Formula  Space group  System  Functional  Remark  Result  lab value
rhombohedral CaPO3  R-3, No. 148  -  PBEsol  -  compression modulus 180 GPa  -
monoclinic MnPt3Se8 (manganese platinum selenide)  C2/m, No. 12  -  PBEsol+SOC  -  N(E) within ~0.4 eV of E_F 0.360 states/eV per atom; largest on-site spin moment 3.056 μB; largest single-atom μ_orb (magnitude) 0.041 μB  -
BiSb3SeTe5  -  sheet  PBEsol  -  theoretical smallest direct gap 0.919 eV  -
Na4AuI5  R-3m  -  HSE06  -  theoretical smallest direct gap 2.594 eV  -
Ru2CoNiSi4  Cmmm  +1% biaxial strain in the (010) plane  PBEsol  -  strain energy per atom 1.888 meV/atom; mean in-plane normal stress in the tension-positive convention 2.708 GPa  -
cubic Ta-Rh-Co-Zn compound TaRhCoZn  F-43m, No. 216  -  PBEsol  -  formation energy from the elements -0.36 eV atom⁻¹  -
trigonal Pt-Co-Pd compound PtCo2Pd  P3m1, No. 156  -  HSEsol  -  theoretical E_gap 0.00 eV  -
trigonal Sc2GaF9 (scandium gallium fluoride)  P-3m1, No. 164  -  r2SCAN  doubtful  reciprocal of the direction-averaged inverse hole effective mass 3.199 m_0  -
orthorhombic Hf3NbCN2  Imm2, No. 44  under uniaxial strain of -1% in the [001] direction  PET-OMAD-S (machine-learned potential)  -  volume per atom 12.8 A^3/atom  -
trigonal MnPdPtO6 (manganese palladium platinum oxide)  P-31c, No. 163  magnetic moments reversed on every other (0001) plane  PBEsol+SOC  -  largest on-site spin moment 2.746 μB; largest single-atom μ_orb (magnitude) 0.021 μB  -
orthorhombic ordered Hg0.2Zn0.8S0.6Se0.4  Imm2, No. 44  +2.4% biaxial strain parallel to (100)  r2SCAN  -  strain energy per atom 9.522 meV/atom; mean in-plane normal stress in the tension-positive convention 2.920 GPa  -
rhombohedral LaYSbBi  R3m, No. 160  under uniaxial strain of -1% in the [11-20] direction  BEEF-vdW  -  N(E) within ~0.2 eV of E_F 0.149 states/eV per atom  -
hexagonal Nb-Ag compound Nb4Ag3  P6/mmm, No. 191  at the lattice parameters of Nb4Cu3  PET-MAD-S 1.6 (machine-learned potential)  -  Hill shear modulus 67.43 GPa; Young's modulus (Voigt–Reuss–Hill average) 182.2 GPa; elastic tensor component C11 458.5 GPa; elastic tensor component C12 278.2 GPa; elastic tensor component C13 149.4 GPa; elastic tensor component C33 161.2 GPa  -
IrP  Pnma  -  r2SCAN  -  volume per atom 14.5 A^3/atom  -
triclinic Sc2Si4O11  P-1, No. 2  under uniaxial strain of +0.8% in the [100] direction  rev-vdW-DF2  -  volume per atom 14.7 A^3/atom  -
CaSn2Te3  Immm  -  DD-RSH-CAM  -  theoretical smallest direct gap 0.862 eV  -
monoclinic Nb2TaSiGe5  C2, No. 5  +2.4% biaxial strain parallel to (001)  LDA  -  theoretical E_gap 0.00 eV  -
Ge3Si2C  Cm  -2% biaxial strain in the (001) plane  GFN1-xTB (tight binding)  -  N(E) within ~0.2 eV of E_F 0.067 states/eV per atom; strain energy per atom 8.768 meV/atom; mean in-plane normal stress in the tension-positive convention -3.689 GPa  -
orthorhombic Al5N3PAs  Imm2, No. 44  -1% biaxial strain parallel to (010)  r2SCAN  -  volume per atom 13.9 A^3/atom  -
monoclinic ordered CsK0.5Rb0.5Se3  Cm, No. 8  -  PBEsol  -  formation energy from the elements -0.81 eV atom⁻¹  -
orthorhombic Cu-Co-In-Sn compound Cu2Co2In3Sn  Pmm2, No. 25  -  PBEsol  -  theoretical E_gap 0.00 eV  -
CsInCdCl6  P312  -  r2SCAN  -  theoretical smallest direct gap 4.313 eV  -
A15 Zr3Au  -  -3% biaxial strain parallel to (110)  LDA  -  N(E) within ~0.2 eV of E_F 1.076 states/eV per atom  -
SiGeO4  Cmmm  -  SevenNet-0+D3(BJ) (machine-learned potential)  -  volume per atom 8.7 A^3/atom  -
orthorhombic ordered Sr0.5Ca0.5Lu2O4  Amm2, No. 38  -  MS-PBEl  doubtful: it includes the strain energy of another functional's geometry  formation energy from the elements -3.27 eV atom⁻¹  -
C22H12S4  P-1  at 3 GPa  SCC-DFTB+LJ (tight binding)  -  theoretical E_gap 1.56 eV  -
Nb  Im-3m  +5.4% shear strain between [110] and [001]  PBEsol+DMFT  -  maximum dynamically screened moment of a d shell in the paramagnetic state 0.148 μB; maximum equal-time d-shell moment 1.744 μB; quasiparticle mass renormalization 1.122  -
hexagonal V5Ge3 (vanadium germanide)  P6_3/mcm, No. 193  -  PBEsol  -  volume per atom 13.7 A^3/atom  volume = 14.23 Å³/atom (diffraction)
orthorhombic ordered Ba0.5Ca0.5HfO3  Pmm2, No. 25  -  PBEsol  -  formation energy from the elements -3.45 eV atom⁻¹  -
rhombohedral Ru-Cu-Al compound RuCu3Al3  R3m, No. 160  under uniaxial strain of +2% in the [11-20] direction  r2SCAN  -  theoretical E_gap 0.00 eV  -
TaMo2Si2C5  P3m1  -  SevenNet-l3i5 (machine-learned potential)  without LO-TO splitting  maximum zone-center phonon frequency (no LO-TO splitting) 902 cm^-1  -
rhombohedral HfAlS2 (hafnium aluminum sulfide)  R-3m, No. 166  -  LDA  -  theoretical E_gap 0.00 eV  -